Computed values

MgZn2Ga2O6 [Cm, no. 8]
functional: PBEsol
length of lattice vector a: 5.559 Å
b: 3.210 Å
c: 13.83 Å
crystal density: 5.304 g/cc
average nearest-neighbor distance ⟨dNN⟩: 1.952 Å
average bond length from Ga to its 5 closest atoms: 1.993 Å

Pb3Sn2Se2Te3 [C2/m, no. 12]
functional: PET-OMAD-S (machine-learned potential)
GH: 21.06 GPa
Young's modulus (Voigt–Reuss–Hill average): 54.55 GPa
VRH Poisson's ratio: 0.295
polycrystalline longitudinal sound velocity: 3.078 km s⁻¹
polycrystalline shear wave velocity: 1.660 km s⁻¹
Debye characteristic temperature from elastic data: 176.8 K

HgZn4STe4 [R3m, no. 160], (11-20) surface plane, 8.5 Å slab
functional: r²SCAN
calculated band-gap energy: 1.80 eV

YAuSi [P6_3mc, no. 186], Zr replacing Y, sublattice concentration 1/8
functional: r²SCAN
remark: doubtful
mean density of states in a window of roughly ±0.4 eV centred on EF: 0.419 states/eV per atom

KPbP [P6_3mc, no. 186], C replacing P, 25% C substitution
functional: SCAN
total magnetic moment per cell: 0.998 μB
largest atomic spin magnetic moment: 0.259 μB

MgCN2 [P63/mmc], (11-20) surface, 6.5 Å film
functional: HSE06
calculated direct band gap: 4.674 eV

KAuC2 [P4/mmm, no. 123], (110) surface plane, 14.9 Å slab
functional: HSE12
remark: doubtful: it includes the strain energy of another functional's geometry
E_surf: 0.14 J m⁻²

Mg2Au4CuSn [R-3m, no. 166]
functional: HSE06
remark: doubtful: it includes the strain energy of another functional's geometry
ΔEf: -0.34 eV atom⁻¹

SrZn2 [P63/mmc], (10-10) surface, 5.0 Å film
functional: PBEsol
E_surf: 0.59 J m⁻²

Ni2AuCu8 [C2/m, no. 12], (001) surface plane, 11.0 Å slab
functional: r²SCAN
E_surf: 2.23 J m⁻²

Ti2Rh [I4/mmm, no. 139]
functional: TM
mean density of states in a window of roughly ±0.4 eV centred on EF: 0.606 states/eV per atom

Ru3PtGeSi3, (110)-oriented film, approximately 11 Å thick, with V on the outermost Si sites
functional: PBEsol
magnetization M: 0.08 Bohr magnetons per atom

Fe3PtNi3 [I4mm, no. 107], (100) surface plane, 6.4 Å slab
functional: HSE06
remark: doubtful: it includes the strain energy of another functional's geometry
E_surf: 1.97 J m⁻²

Cs4RuO4 [I4/m], (100) surface, 4.3 Å film
functional: MACE-MPA-0 (machine-learned potential)
remark: not the ground state
E_surf: 0.21 J m⁻²

LaScTa2O8 [P2, no. 3]
functional: r²SCAN
electron band mass: 2.37 mₑ

TiAl2 [P6_3/mmc, no. 194]
functional: PBEsol
volume: 15.7 Å3/atom
measured: TiAl2 (Cmmm): volume = 16.09 Å³/atom (diffraction)

Pb4SnGeBr12 [C2/m, no. 12]
functional: rVV10
remark: doubtful: the cell and its end members may not have kept one structure
enthalpy of mixing ΔH_mix from the R-3m end members Pb2SnBr6 and Pb2GeBr6: -0.588 meV atom⁻¹

Tl2WCl4Br2 [C2/m, no. 12], (110) surface plane, 11.4 Å slab
functional: HSEsol
valence band maximum below the vacuum level: 4.93 eV

La8GeSe4S3 [R-3m, no. 166]
functional: LDA
incompressibility: 84 GPa

MnFe2Ni3 [Amm2, no. 38], (010) surface plane, 6.9 Å slab
functional: HSE06
remark: doubtful: it includes the strain energy of another functional's geometry
E_surf: 1.67 J m⁻²

MoCr4Pt [F-43m], neutral Mo-on-Pt antisite, 24-atom cell, from the pure elements
functional: r2SCAN+SOC
formation enthalpy: 0.65 eV

Rb2KTaNb2O9 [P3m1, no. 156]
functional: N12
Debye characteristic temperature from elastic data: 317.6 K

RhNiSi2 [P4mm, no. 99], Co replacing Ni, 25% Co substitution
functional: PBEsol
mean density of states in a window of roughly ±0.4 eV centred on EF: 0.533 states/eV per atom

Co2Pt3Cu [P4/mmm, no. 123]
functional: EAM (force field)
volume: 12.9 Å3/atom

GeBi2Se4 [R3m, no. 160], two-dimensional crystal, 1-layer
functional: HSE06
calculated band-gap energy: 0.38 eV

tavorite LiFeSO4F [P-1, no. 2], neutral S vacancy defect, periodic cell with 32 atoms
functional: HSE06
remark: doubtful
calculated largest eigenvalue gap in the neighborhood of the Fermi level: 2.422 eV
calculated HOMO-LUMO gap: 2.422 eV

HfIn2 [Cmmm, no. 65], (010) surface plane, 20.2 Å slab
functional: HSE06
work function Φ: 3.88 eV

K2NaMnCl6 [I4/m, no. 87], neutral Cl vacancy defect (2-fold site), supercell size: 30 atoms, reference: pure elements
functional: r²SCAN
formation enthalpy: 1.42 eV

DyCd2 [P6/mmm, no. 191], (11-20) surface plane, 9.9 Å slab
functional: PBEsol
degree of spin polarisation around EF: -69.76 %
largest atomic spin magnetic moment: 4.650 μB

TcF2Cl2 [Cmmm], neutral Cl vacancy, 30-atom cell
functional: r2SCAN+rVV10
mean outward relaxation of the nearest neighbours around the defect: 0.254 Å
maximum displacement of a host atom from its unrelaxed position: 0.495 Å

Ag2TcI6 [R-3], sheet, 1 layer
functional: HSE06
remark: doubtful: it includes the strain energy of another functional's geometry
ΔEf: -0.20 eV atom⁻¹

MgRuO4 [Pnc2], neutral Ru-on-Mg antisite, 24-atom cell
functional: r²SCAN
mean density of states in a window of roughly ±0.4 eV centred on EF: 0.628 states/eV per atom